Calculated properties

Within GGA-PBEsol, Fe5CoNi2B8 [Pm] (+2% uniaxial strain along [100], other dimensions held) is found to have a density of states within about 0.4 eV of the Fermi level of 0.640 states/eV per atom, a spin polarisation near the Fermi level of -47.65 %, a largest spin moment on one atom of 1.082 μB, an energy relative to the unstrained cell of 3.569 meV/atom and a uniaxial stress, positive in tension of 7.410 GPa. In₃Lu [Pm-3m] was studied in r²SCAN, where its density equals 9.068 g/cm³, its mean distance to the nearest neighbour equals 3.228 Å, its lattice constant a equals 4.565 Å and its mean distance from the Lu site to its 12 nearest neighbours equals 3.228 Å. When it is measured, a = 4.553 Å (diffraction). ordered Ge₀.₅Si₂.₅N₄ [I-4] was studied in LDA, where its calculated smallest direct gap equals 3.596 eV. B₂Ga₂N₃P [P-6m2] (lattice parameters set to Al₂B₂N₃P values) was studied in GGA-PBE, where its calculated band gap equals 0.0 eV.